With HSE06@PBE, we obtain for the (11-20) face of hexagonal Y2O2S (P-3m1) (7.6 Å film) a computed Eg^dir of 3.811 eV.

With GGA-PBEsol, we obtain for substitutional Sb on the Si site in orthorhombic PtSi (Pnma) (25% Sb) a density of electronic states g(E) within roughly 0.4 eV on either side of the Fermi level of 0.308 states/eV per atom.

With WC, we obtain for Mo3Al (Immm) a density of electronic states g(E) within roughly 0.4 eV on either side of the Fermi level of 0.721 states/eV per atom.

Calculations on the (11-20) face of hcp Ru (4.1 Å film) with PET-MAD-S 1.6 (machine-learned potential) yield an E_surf of 3.3 J/m².

With PBE+D3(BJ), we obtain for a 2D form of GaSe (P-6m2) (2 layers) a valence band maximum below the vacuum level of 5.4 eV. Experiment gives GaSe (P-6m2) an ionisation energy of 5.4 eV (ultraviolet photoemission in ultrahigh vacuum).

Calculations on Ru3NbTa2 (P4/mmm) with PW91 (remark: doubtful: it includes the strain energy of another functional's geometry) yield an enthalpy of formation of -0.3 eV per atom.

Calculations on the (010) surface of Al4P2AsSb (Cm) (6.1 Å film) with GGA-PBE yield an E_surf of 0.7 J/m².

With GGA-PBEsol, we obtain for SnCoO3 (R-3) a maximum local spin moment of 2.537 Bohr magnetons.

Calculations on Nb2MgPbSr2O9 (P-3m1) with MACE-MPA-0 (machine-learned potential) yield a B0 of 131 GPa.

Calculations on the (100) face of R-Nb2O5 (6.4 Å film) with GGA-PBEsol yield an electron affinity of 3.9 eV. Experimentally, Nb2O5 (phase not stated) has an electron affinity of 4.33 eV.

With GGA-PBEsol, we obtain for the (10-10) surface of wurtzite InP (P63mc) (14.4 Å film) a ⟨dNN⟩ of 2.515 Å, a geometric slab thickness excluding atomic radii of 12.51 Å and a closest atom–atom distance of 2.445 Å.

With GGA-PBE, we obtain for the (11-20) face of WSiC2 (R3m) (7.8 Å film) a ⟨dNN⟩ of 1.897 Å, a geometric slab thickness excluding atomic radii of 6.526 Å and a closest atom–atom distance of 1.807 Å.

Calculations on the (10-10) face of Sn3SeTe2 (P-3m1) (7.6 Å film) with HSE06 yield a computed Eg^dir of 0.952 eV.

With r²SCAN, we obtain for Pb4Hf2ZrSnO12 (Amm2) an electron effective mass of 0.33 m_e.

Calculations on substitutional Ga on the Al site in AlRh3 (P63/mmc) (1 in 6) with WC (remark: doubtful: it includes the strain energy of another functional's geometry) yield a substitution energy of 0.7 eV.

Calculations on As substituting for C in CSi7 (Amm2) (1 in 4) with GFN1-xTB (tight binding) yield a density of electronic states g(E) within roughly 0.4 eV on either side of the Fermi level of 0.147 states/eV per atom.

Calculations on MgHgZnS3 (P3m1) with GGA-PBEsol yield an a-axis lattice constant of 3.971 Å, a lattice parameter c of 9.828 Å, a crystallographic density Dx of 4.782 g/cm³, a ⟨dNN⟩ of 2.403 Å and a closest atom–atom distance of 2.320 Å.

Calculations on a sheet of Ge2SSe (Pmc21) (1 layer) with HSE06@PBE yield a computed Eg^dir of 1.952 eV. Measurements on bulk Ge2SSe (alloy, Pnma) find a smallest direct gap of 1.38 eV (polarised absorption and photoreflectance).

Calculations on Mo3TiN4 (P-6m2) with GGA-PBE yield a B0 of 322 GPa.

With GGA-PBEsol, we obtain for CrB-type VB (remark: doubtful: it includes the strain energy of another functional's geometry) an enthalpy of formation of -0.9 eV per atom. As measured, it has a formation enthalpy of -0.71768 eV/atom (298 K).

Calculations on S substituting for C (next to 3 Nb and 2 Ta) in TaNbC2 (P-6m2) (1 in 16) with GGA-PBE yield a density of electronic states g(E) within roughly 0.4 eV on either side of the Fermi level of 0.407 states/eV per atom.

With WC, we obtain for the (0001) face of SnCu3 (P63/mmc) (4.3 Å film) (remark: doubtful: it includes the strain energy of another functional's geometry) an E_surf of 1.4 J/m².

With GGA-PBE, we obtain for the (100) face of NiCoSi4 (C2/m) (12.3 Å film) (remark: doubtful: it includes the strain energy of another functional's geometry) an E_surf of 1.3 J/m².

Calculations on CuRu3 (P-6m2) with GGA-PBE yield an a-axis lattice constant of 2.700 Å, a lattice parameter c of 8.558 Å, a crystallographic density Dx of 11.27 g/cm³, a ⟨dNN⟩ of 2.630 Å and a closest atom–atom distance of 2.612 Å.

Calculations on substitutional Cl on the N site (next to 4 Hf and 2 Ti) in TiZrHf2N4 (Pmmm) (1 in 16) with GGA-PBEsol yield a substitution energy of 4.6 eV.

With rSCAN, we obtain for ordered Al0.25Ga0.75N (P-43m) (remark: doubtful: it includes the strain energy of another functional's geometry) a mixing enthalpy with respect to F-43m GaN and F-43m AlN of 0.747 meV per atom.

With LDA, we obtain for YSiGeTaO8 (I-4) an enthalpy of formation of -3.0 eV per atom.

With GGA-PBEsol, we obtain for Ga10SbP7As2 (Pm) a direction-averaged hole mass mh (harmonic mean) of 0.202 m_e and a mixing enthalpy with respect to R3m Ga5P4As and R3m Ga5Sb4As of 21.22 meV per atom.

Calculations on ZnCdSrAs2 (P3m1) with PET-OMAD-S (machine-learned potential) yield a modulus of rigidity (Hill average) of 28.30 GPa, a Hill Young's modulus EH of 72.34 GPa, a single-crystal elastic constant C11 of 102.8 GPa, a single-crystal elastic constant C12 of 34.22 GPa, a single-crystal elastic constant C13 of 32.33 GPa and a single-crystal elastic constant C33 of 87.41 GPa.

Calculations on substitutional Mo on the W site in WHfN2 (P-6m2) (1 in 9) with PET-OMat-S (machine-learned potential) yield a substitution energy of -0.2 eV.

Calculations on a sheet of PtTe (R-3m) (4 layers) with r2SCAN+rVV10 yield a ⟨dNN⟩ of 2.603 Å, a thickness t measured between outermost atomic centres of 24.25 Å and a mean interlayer d-spacing of 6.761 Å.

With MS2, we obtain for the (111) face of α-Li2O (10.5 Å film) an electron affinity of 0.8 eV.